Computed values

HSE06 hybrid DFT run on lutetium cobalt germanide LuCo2Ge2 (I4/mmm), -3% uniaxial strain along [001] (remark: without LO-TO splitting) finished: highest optical phonon frequency at Γ = 328 cm-1
vdW-DF-cx run on C38-type manganese aluminum germanide, +2% uniaxial strain along [001], other dimensions held finished: mean density of states in a window of roughly ±0.2 eV centred on EF = 0.422 states/eV per atom, spin polarization near the Fermi level = 11.60 %, maximum local spin moment = 2.254 μ_B; vs measured: unstrained MnAlGe (P4/nmm): ordered moment 1.4 μB (powder, for Mn, neutron diffraction)
DFT (PBEsol) run on CuGe2P3 (Imm2) finished: θD^el = 425.3 K; vs measured: CuGe2P3 (phase not stated): Debye temperature 429 K (from elastic constants)
DFT (PBEsol) run on calcium germanide CaGe (Cmcm) (remark: without LO-TO splitting) finished: highest optical phonon frequency at Γ = 222 cm-1